Computed values

[GW (G0W0 from PBE)] TiPtGe (F-43m), on the lattice of HfPtGe: calculated energy band gap = 1.09 eV
[GFN1-xTB (tight binding)] wurtzite SiC, biaxially strained by +2.4% in the (10-10) plane (remark: without LO-TO splitting): highest Γ-point phonon frequency = 670 1/cm [measured: unstrained SiC (3C (zinc blende), F-43m): highest zone-centre phonon = 797.5 cm⁻¹ (292 K, FTIR reflectance)]
[r2SCAN] Sn9Si3O16 (C222): volume per atom = 14.4 Å³ per atom
[PBEsol] FeRu (P4/mmm) (remark: doubtful): lowest optical phonon frequency at Γ (imaginary shown as negative) = 162.5 1/cm
[PBEsol] Bi4SeTe5, sheet, +2.4% uniaxial strain in its plane, at right angles to a shortest lattice vector: resulting in-plane strain in the transverse direction = -0.540 %
[PBE] MgZnO2 (R3m), +0.8% biaxial strain in the (0001) plane: perpendicular strain ε_⊥ along the (0001) normal = -0.542 %
[LDA] Cr2MoO9 (Cmmm) (remark: doubtful: it includes the strain energy of another functional's geometry): formation energy per atom = -1.81 eV per atom
[PBEsol] RuNi2Si6 (P-3m1), +2.4% biaxial strain in the (0001) plane: electronic density of states near the Fermi level (within about 0.2 eV) = 0.287 states/eV per atom, average of the two in-plane principal stresses (tension taken as positive) = 6.633 GPa
[revTPSS] Fe5Pd (P-3m1): net spin moment = 2.32 Bohr magnetons per atom
[PBEsol] KLiH2S2 (P-4m2) (remark: doubtful): direction-averaged hole mass m_h (harmonic mean) = 1.134 m_0
[LDA] Mg2SnSiN4 (I-4): direction-averaged hole mass m_h (harmonic mean) = 1.072 m_0
[PBEsol] GaSbS3, two-dimensional crystal: conduction band minimum below the vacuum level = 4.74 eV